We ran Tersoff (force field) on Ge in P43212 and found that its cell volume per atom is 22 Å³/atom. Measurements on it find a volume of 20.45 Å³/atom (diffraction).

We ran DFT-PBEsol on YNi2Sb in No. 194 and found that its cell volume per atom is 17 Å³/atom.

When Pt3SSe5 in No. 157 is calculated with rev-vdW-DF2, the cell volume per atom is 20 Å³/atom.

When MgTaPdAu in No. 99 is calculated with PET-OMat-S (machine-learned potential), the cell volume per atom is 17 Å³/atom.

When Ni5S in No. 12 is calculated with HISS (remark: doubtful: a missing or small moment may come from starting with too little spin, or none), the cell volume per atom is 11 Å³/atom.

We ran DFT-r2SCAN on ordered Sn0.1Ge0.1Si0.8 in No. 44 (+1% uniaxial strain along [001]) and found that its cell volume per atom is 22 Å³/atom.

When W2MoSe6 in No. 187 (at 0.5 GPa) is calculated with r2SCAN+rVV10, the cell volume per atom is 21 Å³/atom.

When TiWNi2Si4 in No. 10 is calculated with PET-OMat-S (machine-learned potential), the cell volume per atom is 13 Å³/atom.

We ran DFT-r2SCAN on TaRuW2Mo2 in No. 139 and found that its cell volume per atom is 16 Å³/atom.

We ran WC on KRb3Li4Te4 in I4mm (-0.5% biaxial strain in the (001) plane) and found that its cell volume per atom is 31 Å³/atom.

We ran rSCAN on RbKCu2C4 in No. 115 (at 4 GPa) and found that its cell volume per atom is 20 Å³/atom.

We ran PET-OMAD-S (machine-learned potential) on MgLa2Zn3Al4 in No. 115 and found that its cell volume per atom is 20 Å³/atom.

We ran DFT-PBEsol on Y2Mn2Ga2B in No. 12 (+0.5% biaxial strain in the (100) plane) and found that its cell volume per atom is 16 Å³/atom.

We ran MACE-MPA-0 (machine-learned potential) on Ag5SbS4 in No. 12 and found that its cell volume per atom is 21 Å³/atom. Experiment gives Ag5SbS4 (Cmc21) a volume of 21.06 Å³/atom (diffraction).

When ordered Hf0.5Zr0.5Fe2 in No. 216 (+2% uniaxial strain along [001]) is calculated with DFT (LDA), the cell volume per atom is 13 Å³/atom.

We ran EAM (force field) on Fe7Pd9 in No. 139 (remark: not the ground state; doubtful: it relaxed to a cell whose proportions differ from the given one's by over 8%) and found that its cell volume per atom is 14 Å³/atom.

When CaCu2O3 in No. 59 is calculated with r2SCAN+D3(BJ)-ATM, the cell volume per atom is 12 Å³/atom.

When CuC2N3 in No. 63 is calculated with PBEsol+D3, the cell volume per atom is 12 Å³/atom.

We ran DFT-PBEsol on Y2FeCoGe4 in No. 5 (Amm2 order) and found that its cell volume per atom is 17 Å³/atom.

We ran Stillinger-Weber (force field) on CdHg2Te3 in No. 36 and found that its cell volume per atom is 34 Å³/atom.

We ran vdW-DF-C09 on β-As2Te3 in R-3m (+0.75% biaxial strain in the (0001) plane) and found that its cell volume per atom is 28 Å³/atom. Experimentally, unstrained As2Te3 (C2/m) has a volume of 28.35 Å³/atom (300 K, diffraction).

When H4CuO2Cl2 in Pmna (at 7.5 GPa) is calculated with PET-OMat-S+D3(BJ) (machine-learned potential), the cell volume per atom is 10 Å³/atom. In experiments on H4CuO2Cl2 (Pmna) at ambient pressure, the volume is 12.30 Å³/atom (100 K, diffraction).

We ran DFT-r2SCAN on Zr2WTi2C5 in No. 166 and found that its cell volume per atom is 11 Å³/atom.

We ran r2SCAN+D3(BJ) on TiSe2 in No. 160 and found that its cell volume per atom is 22 Å³/atom. Measurements on TiSe2 (P-3m1) find a volume of 21.60 Å³/atom (diffraction).

We ran PET-OMat-S (machine-learned potential) on Ta3RhCo4Ir4 in No. 10 and found that its cell volume per atom is 14 Å³/atom.

We ran SevenNet-0 (machine-learned potential) on NbNiSi in No. 74 and found that its cell volume per atom is 13 Å³/atom.

When Ta8W in I4/mmm is calculated with DFT-PBEsol, the cell volume per atom is 17 Å³/atom.

We ran DFT-PBEsol on Ta5Ga2C3 in No. 166 and found that its cell volume per atom is 13 Å³/atom.

When Sc8FeCu2 in C2/m is calculated with DFT-PBEsol, the cell volume per atom is 19 Å³/atom.

When Ga4Al2N3AsP2 in No. 146 (+2.4% biaxial strain in the (0001) plane) is calculated with DFT-PBEsol, the cell volume per atom is 16 Å³/atom.

When Ta2Ag9Ni in I4/mmm (I4/mmm order with 56% unlike pairs) is calculated with EAM (force field), the cell volume per atom is 17 Å³/atom.

When BaSe2Mo2O11 in No. 36 (+1.5% biaxial strain in the (010) plane) is calculated with PET-MAD-S 1.6 (machine-learned potential), the cell volume per atom is 16 Å³/atom.